Computed values

formula & space group & case & theory & result & experiment \\
\hline
Ti & P6/mmm & - & PBE+rVV10L & volume 17 Å³/atom & Ti (P63/mmc): volume 17.64 Å³/atom (diffraction) \\
Li$_{2}$MgO$_{8}$P$_{2}$Pb & P$\bar{3}$, #147 & - & PBE & density 4.640 g/cm³; mean distance to the nearest neighbour 1.742 Å; lattice constant a 5.053 Å; lattice constant c 7.046 Å; mean distance from the Pb site to its 12 nearest neighbours 2.853 Å & - \\
anti-ReO3 cuprous nitride & - & uniaxial strain ∥ [001]: -2.4% & PBEsol & lowest optical phonon at the zone centre (negative if imaginary) 84.89 cm⁻¹ & - \\
Si2GeO6 & C222 & +3% biaxial strain in the (001) plane, other dimensions held & HSE06@PBE & computed smallest direct gap 6.051 eV & - \\
Li$_{2}$NbO$_{6}$Sb & R$\bar{3}$, #148 & - & HSE06@PBE & computed band gap 4.4 eV & - \\
CuFeIr$_{2}$Ti$_{4}$ & R$\bar{3}$m, #166 & - & MACE-MPA-0 (machine-learned potential) & lowest optical phonon at the zone centre (negative if imaginary) 36.21 cm⁻¹ & - \\
PbS$_{6}$SrTi$_{2}$ & P4/mmm, #123 & at 1 GPa & PET-MAD-S 1.6 (machine-learned potential) & volume 21 Å³/atom & - \\
W2Se3Te & - & sheet, +3% uniaxial strain in its plane, at right angles to a shortest lattice vector, other dimensions held & PBEsol & mean distance to the nearest neighbour 2.559 Å; height between the outermost atoms 3.515 Å; shortest distance from W to its first shell of neighbours 2.529 Å; longest distance from W to its first shell of neighbours 2.721 Å & - \\
HfO$_{8}$V$_{3}$ & P2/m, #10 & - & SCAN & density of states within about 0.4 eV of the Fermi level 0.307 states/eV per atom; spin polarisation near the Fermi level 99.88 %; largest spin moment on one atom 1.159 μB & - \\
Al$_{2}$O$_{6}$PbZr & P4/mmm, #123 & at 12 GPa & PBEsol & change in volume -5.015 % & - \\
O$_{4}$PbRu & Cmmm, #65 & at 8 GPa & LDA & density of states within about 0.4 eV of the Fermi level 0.579 states/eV per atom; largest spin moment on one atom 0.852 μB & - \\
Ga2TeS & R-3m & - & r2SCAN & formation energy -0.3 eV/atom & - \\
CaIn2 & P63/mmc & +1% biaxial strain in the (10-10) plane & PBE+D3(BJ) & density of states within about 0.2 eV of the Fermi level 0.169 states/eV per atom & - \\
Nb$_{3}$O$_{8}$Zr & Pmm2, #25 & - & rSCAN & density of states within about 0.4 eV of the Fermi level 0.258 states/eV per atom & - \\
NiAuSn8 & C222 & +3% biaxial strain in the (001) plane & MACE-MPA-0 (machine-learned potential) & energy relative to the unstrained cell 11.29 meV/atom; mean in-plane stress, positive in tension 2.303 GPa & - \\
AgCu2Al & F-43m & at 1.5 GPa & PBEsol & density of states within about 0.2 eV of the Fermi level 0.261 states/eV per atom; mean Fermi velocity 12.53 10⁵ m/s & - \\
CoPtPdNi & Pmmm & - & PBEsol & formation energy 0.0 eV/atom & - \\
O$_{4}$SnZr & Cmmm, #65 & - & PBEsol & density 6.052 g/cm³; mean distance to the nearest neighbour 2.080 Å; lattice constant a 6.805 Å; lattice constant b 6.871 Å; lattice constant c 3.215 Å; mean distance from the Sn site to its 6 nearest neighbours 2.082 Å & - \\
CaBe2Ge2 & P4/nmm & - & r2SCAN & density of states within about 0.2 eV of the Fermi level 0.121 states/eV per atom & - \\
ordered Sn$_{0.25}$Ge$_{0.75}$O$_{2}$ & C2/m, #12 & - & PBE & mean electron effective mass 0.19 m_e & - \\
WMoS4 & P-6m2 & - & PBE+D3(BJ) & volume 17 Å³/atom & - \\
NbO$_{4}$W & P$\bar{3}$m1, #164 & - & rev-vdW-DF2 & volume 12 Å³/atom & - \\
Ag$_{3}$Pd & P$\bar{6}$m2, #187 & - & WC & computed band gap 0.0 eV & - \\
rutile palladium(IV) oxide & - & at 8 GPa & PBE & density of states within about 0.2 eV of the Fermi level 0.776 states/eV per atom & - \\